r2SCAN+U gives the lanthanum magnesium molybdenum oxide La₂MgMoO₆ (No. 2) a density ρ of 6.47 g/cm^3 and a formation energy with respect to competing phases of -8 meV per atom.

DFT (r2SCAN) predicts that the (011̄5) face of Fe₂Co₂Al intermetallic (No. 166) (remark: on (01−15), next to Fe) has a r2SCAN H₂* dissociation barrier of 0.08 eV and an ETS for H₂ dissociation in r2SCAN of -0.13 eV.

r2SCAN+rVV10 gives Ag7Sn3 (C2/m) a formation enthalpy of 0.05 eV/atom.

HSE06, as a correction to r2SCAN+rVV10 predicts that the LiAsF₆ (011̄2) surface (No. 148) has a HSE06 ionization potential of 12.19 eV and an EA (HSE06, most stable surface) of 3.78 eV.

DFT (r2SCAN) predicts that the ordered Hg₀.₁₂₅Zn₀.₈₇₅InPS (3̄41) surface (No. 1) has a surface formation energy of 0.57 J m⁻².

DFT (r2SCAN) gives the (012) face of calcium titanium ruthenium oxide Ca₂TiRuO₆ (No. 14) a surface formation energy of 1.54 J m⁻².

DFT (r2SCAN) predicts that Pt₂Tl₃ intermetallic (No. 167) has a calculated E_gap of 0.00 eV.

DFT (r2SCAN) gives the YNbO₂(TeO₃)₂ (010) surface (No. 64) an E_vac − E_VBM of 6.37 eV.

r2SCAN+rVV10 gives the titanium copper antimonide Ti₅CuSb₃ (No. 193) a density ρ of 7.12 g/cm^3, a formation energy with respect to competing phases of -40 meV per atom, a crystal binding energy relative to isolated atoms of 4.70 eV/atom and a Fermi-level density of states of 0.52 per eV per atom.

DFT (r2SCAN) predicts that Mn3Co4Ge (R-3m) has a cell volume per atom of 11.5 Å3/atom.

DFT (r2SCAN) gives the yttrium indium telluride Y₃InTe₆ (No. 58) a net magnetic moment μ of 0.00 Bohr magnetons per atom.

DFT (r2SCAN) gives m-Ag₂Mo₂O₇ a density ρ of 5.82 g/cm^3, a formation energy with respect to competing phases of -2 meV per atom and a crystal binding energy relative to isolated atoms of 4.95 eV/atom.

DFT (r2SCAN) predicts that C15 LuNi₂ has a signed spin polarisation of the current (majority +, minority −) of 0.00 %, a minimum plasma energy ħω_p over all directions of 3.33 eV, a largest principal value of the plasma frequency tensor of 3.33 eV, a ρλ of 15.5 10⁻¹⁶ Ω m², a resistivity–mean free path product along the most favorable axis of 15.5 10⁻¹⁶ Ω m² and a worst-axis ρλ product of 15.5 10⁻¹⁶ Ω m².

DFT (r2SCAN) predicts that Heusler Co₂MnSi (No. 225) has a net magnetic moment μ of 1.25 Bohr magnetons per atom. Experiment gives Co2MnSi (Fm-3m) a saturation moment per atom of 1.242 μB (L2_1 Heusler, 5 K, SQUID magnetometry).

DFT (r2SCAN) gives the (010) surface of Cu2CdSiTe3S (Cm) a H₂ adsorption energy ΔE_ads in the molecular state from r2SCAN of -0.08 eV.

the study of a defect (r2SCAN, against HSE06's band edges) predicts that Pb on Bi's site in α-Bi2O3 (P21/c) has an E_form (mid-gap Fermi level, growth conditions favoring the defect) of 0.25 eV.

DFT (r2SCAN) predicts that KCdAs (P4/nmm) (temperature: 300) has a r2SCAN Boltzmann-transport lattice thermal conductivity κl along the best-conducting direction at 300 K of 2.13 W m-1 K-1, a κL (avg., isotopically pure, 300 K, r2SCAN-BTE) of 1.76 W m-1 K-1, a relative weight of four-phonon processes in the scattering of heat-conducting phonons at 300 K (r2SCAN Boltzmann transport) of 7.7 %, a phonon mean free path at 50% cumulative lattice thermal conductivity at 300 K (BTE, r2SCAN) of 17.4 nm, a lattice contribution to the thermal conductivity along a at 300 K (Boltzmann transport, r2SCAN functional) of 2.13 W m-1 K-1 and a lattice thermal cond. κ_latt ∥ b (T = 300 K, r2SCAN, Boltzmann eq.) of 2.13 W m-1 K-1.

hybrid DFT (HSE06) gives the strontium tin oxide Sr₂SnO₄ (No. 55) a calculated E_gap of 4.14 eV. Experiment gives Sr2SnO4 (Cmce) an optical gap of 4.6 eV (roughly, at an unstated temperature, by optical absorption).

DFT (r2SCAN) gives the (130) face of zirconium gallium nitride Zr₄GaN₂ (No. 63) a vacuum work function of 3.60 eV.

hybrid DFT (HSE06) predicts that CaSn2O3 (Pnma) has a calculated Eg^dir of 2.18 eV and a calculated band-gap energy (incl. SOC) of 2.10 eV.

DFT (r2SCAN) predicts that the (202̄1) face of SmCuCd intermetallic (No. 189) has a surface formation energy of 1.12 J m⁻².

r2SCAN+rVV10 predicts that MoSi₈As₇S₈ (No. 1) has a calculated E_gap of 0.87 eV.

hybrid DFT (HSE06) predicts that YBO₃ (No. 62) has a calculated E_gap of 6.72 eV.

r2SCAN (on a learned potential's structures, which DFT didn't relax again where its forces were small, with any size correction from that potential's own relaxations) predicts that the hafnium zirconium nitride HfZr₂N₄ (No. 63) (remark: here with no correction for the supercell's size) has a lowest energy barrier for long-range migration of interstitial Cu of 2.052 eV.

r2SCAN+rVV10 gives the N₆SO₂ (101̄) surface (No. 15) a surface formation energy of 0.12 J m⁻².

DFT (r2SCAN) gives Cu₅Al intermetallic (No. 189) a density ρ of 8.05 g/cm^3, a formation energy with respect to competing phases of -1 meV per atom, a crystal binding energy relative to isolated atoms of 3.98 eV/atom and a Fermi-level density of states of 0.27 per eV per atom.

hybrid DFT (HSE06) gives the magnesium palladium aluminum oxide Mg₈PdAl₁₅O₃₂ (No. 166) a calculated E_gap of 2.17 eV.

DFT (r2SCAN) gives La3ZnO (Imma) a net magnetic moment μ of 0.00 Bohr magnetons per atom.

DFT (r2SCAN) predicts that anti-K2NiF4-type Sr₄P₂O has a high-frequency dielectric constant ε∞ (r2SCAN) of 6.32.

the study of doping limits (r2SCAN, against HSE06's band edges) gives Tl₂CdGeTe₄ (No. 121) an n-type doping limit below the CBM of 0.21 eV.

DFT (r2SCAN) predicts that the simple cubic BaBiO₃ (100) surface has a surface formation energy of 0.66 J m⁻².

DFT (r2SCAN) gives the zirconium zinc oxide Zr₄Zn₂O (No. 227) a density ρ of 7.07 g/cm^3, a formation energy with respect to competing phases of -9 meV per atom, a crystal binding energy relative to isolated atoms of 5.12 eV/atom and a Fermi-level density of states of 0.39 per eV per atom.